DFT results

Li1 Ni1 O2 (No. 12), double counting: following, kelvin: 600 by PBEsol+DMFT at 600 K => magnetic-ion share of the DOS at whichever edge of that gap has the smaller share 0.0 %
O7 Sc1 V1 W1 (No. 160) by r2SCAN meta-GGA => magnetic moment per atom 0.00 μB/atom
As5 Fe6 Mg2 Mn2 (No. 75) by r2SCAN meta-GGA => largest site-resolved magnetic moment 4.00 μB, volume magnetization μ_0M 0.44 T, abs((N_↑ − N_↓)/(N_↑ + N_↓)) at E_F 50 %, energy of the lowest non-ferromagnetic order relative to the ferromagnetic state -72.8 meV per magnetic atom
Ga1 Ge3 Zr5 (No. 193) by r2SCAN meta-GGA => calculated density 7.22 g cm⁻³, crystal binding energy relative to isolated atoms 5.60 eV atom⁻¹, D(E_F) 0.55 per eV per atom
Ag5 S4 Tl1 (No. 36) by DFT (PBE) => magnetic moment per atom 0.00 μB/atom
Rb2CuP3S9 (Cc) by r2SCAN meta-GGA => calculated density 2.28 g cm⁻³, decomposition energy (negative if stable) 15 meV/atom, crystal binding energy relative to isolated atoms 3.46 eV atom⁻¹
CoFeF6 (P21/c) by HSE06 hybrid DFT => theoretical band-gap energy 4.00 eV
Be2 Cd1 Te4 Zn1 (No. 121) by r2SCAN+rVV10 => decomposition energy (negative if stable) 40 meV/atom
Li2 O9 S1 V2 (No. 9) by r2SCAN+U => magnetic moment per atom 0.00 μB/atom
Fe1 Si1 U2 (No. 140) by r2SCAN meta-GGA (remark: the magnetic order is undecided) => largest site-resolved magnetic moment 2.50 μB, volume magnetization μ_0M 0.49 T, abs((N_↑ − N_↓)/(N_↑ + N_↓)) at E_F 49 %
As8 B18 Se1 Si3 (No. 150) by r2SCAN+rVV10 => shear modulus 45 GPa, elastic modulus (E) 109 GPa
Al2 B3 Cu5 S10 (No. 5) by DFT (PBE) => formation energy -0.51 eV atom⁻¹
As1 O3 Sb1 (No. 14) by DFT (PBE) => calculated density 3.89 g cm⁻³, decomposition energy (negative if stable) 27 meV/atom, crystal binding energy relative to isolated atoms 4.23 eV atom⁻¹
Be2 Co1 Ti1 (No. 216) by r2SCAN meta-GGA => theoretical band-gap energy 0.00 eV
Sb2Te3 (C2/m) by r2SCAN+D4 => volume per atom 33.8 Å³ per atom; vs measured: Sb2Te3 (R-3m): volume 31.97 Å³/atom (302 K, diffraction)
Hf1 K2 Mg1 Se4 (No. 13) by HSE06 hybrid DFT => theoretical band-gap energy 2.50 eV